First-principles data

## SnBi2Se2Te2 [R3m]
rVV10 results
volume: 32.7 Å³/atom

## TiPt4 [I4/m]
GGA-PBEsol results
volume: 14.9 Å³/atom

## Sr-Co-In compound SrCo2In2 [I4/mmm]
r2SCAN meta-GGA results
volume: 20.4 Å³/atom

## Co4Ni4AsP3 [I4mm]
HSE06 hybrid DFT results
volume: 11.1 Å³/atom

## In4GaSb3Te3 [Pmm2]
PET-OMat-S (machine-learned potential) results
volume: 36.4 Å³/atom

## Ca6Se3TeS2 [C2/m]
MACE-MPA-0 (machine-learned potential) results
volume: 26.5 Å³/atom

## barium tin lead oxide (Ba2SnPbO6) [Fm-3m]
SevenNet-l3i5 (machine-learned potential) results
volume: 15.6 Å³/atom

## MoGeAs [P4/nmm]
MS0 results
volume: 15.9 Å³/atom

## indium gallium phosphide (In3GaP4) [Pmm2]
HSE06 hybrid DFT results
volume: 24.3 Å³/atom

## Ir2CuAl [P4/mmm]
PET-OMAD-S (machine-learned potential) results
volume: 13.0 Å³/atom

## TaRh3Zn2 [P4/mmm]
HSE06 hybrid DFT results
volume: 14.4 Å³/atom

## sodium tantalum oxide (Na7TaO6) [R3]
OFR2 results
volume: 12.9 Å³/atom

## CsSrH2F [P4/mmm]
r2SCAN meta-GGA results
volume: 22.4 Å³/atom

## Se [C2/m], at 4 GPa
vdW-DF results
volume: 27.5 Å³/atom
expt.: Se (P21/c) at ambient pressure: volume 30.28 Å³/atom (diffraction)

## Co-Ag-Al compound Co2AgAl [Fmmm]
MACE-MPA-0 (machine-learned potential) results
volume: 13.3 Å³/atom

## Ta-Ni-Ir compound TaNiIr2 [I-4m2]
rev-vdW-DF2 results
volume: 14.2 Å³/atom